Hf3ZrV2N6 (P-6m2), on the lattice of Hf3ZrNb2N6 by rVV10 -> calculated band gap Eg 0.00 eV
HfAuIn (F4̄3m), +2% isotropic strain within the (001) plane by PBEsol on HSE06 bands+SOC -> directionally averaged electron mobility at 300 K 357.7 cm²/Vs, μn (∥ strain plane, avg., 300 K) 452.8 cm²/Vs, out-of-plane electron mobility at 300 K under in-plane strain 167.7 cm²/Vs, μh (300 K, directional average) 116.6 cm²/Vs, 300 K average hole mobility in the plane of the applied strain 106.0 cm²/Vs, hole mobility μh normal to the plane of strain at 300 K 137.9 cm²/Vs
Ta₅Si (R3̄m) by vdW-DF2 -> N(E) within ~0.2 eV of EF 0.832 states/eV per atom
cubic Cs₂NaAlF₆ (Fm3̄m), -1% isotropic strain within the (001) plane by PBEsol -> cell volume per atom 15.6 Å^3/atom [measured: unstrained Cs2NaAlF6 (R-3m): volume = 16.46 Å³/atom (diffraction)]
Cs₃Rb₅S₄ (Pm) by PET-OMAD-S (machine-learned potential) -> Voigt–Reuss–Hill shear modulus 4.83 GPa, Hill-averaged Young's modulus 13.03 GPa, Poisson's ratio from the Hill-averaged bulk and shear moduli 0.350, speed of sound (longitudinal, polycrystalline) 2.389 km/s, shear sound speed (polycrystalline) 1.148 km/s, elastic-constant Debye temperature TD 116.3 K
PdTaNbS4Se2 (Cm) by HSE06+D3(BJ) -> N(E) within ~0.4 eV of EF 0.118 states/eV per atom, energy relative to the composition-weighted average of PdTa₂S₄Se₂ and PdNb₂S₄Se₂ in their C2/m forms 0.247 meV atom⁻¹
CdMg₂Se₃ (Immm) by PBEsol -> calculated lowest direct bandgap 0.725 eV
LiZn2AlO4 (I-42m) by GW (G0W0 from HSE06) -> calculated band gap Eg 5.35 eV